Computed values

1. CoPtIr2Si4 (space group Pm): DFT-PBE volume per atom 14.1 Å³/atom
2. Nb3MoO6 (space group R3): DFT-r2SCAN volume per atom 11.3 Å³/atom
3. wurtzite CdS: PET-MAD-S 1.6 (machine-learned potential) volume per atom 25.4 Å³/atom [measured: volume 25.12 Å³/atom (diffraction)]
4. Mn2NiAu (space group P4/mmm): DFT-PBE volume per atom 14.5 Å³/atom
5. RuFeTe2Se2 (space group P2/m): DFT-r2SCAN (remark: doubtful) volume per atom 19.9 Å³/atom
6. Ru2CoPtSi8 (space group R3m): vdW-DF-C09 volume per atom 14.8 Å³/atom
7. antiperovskite Ca3PbO (space group Pm-3m), +2% uniaxial strain along [110]: r²SCAN+rVV10 volume per atom 22.9 Å³/atom [measured: unstrained Ca3PbO (Pm-3m): volume 22.77 Å³/atom (diffraction)]
8. La2ZnTi3O10 (space group I-4m2), (001) biaxial strain, ε = +1%: DFT-PBE volume per atom 12.7 Å³/atom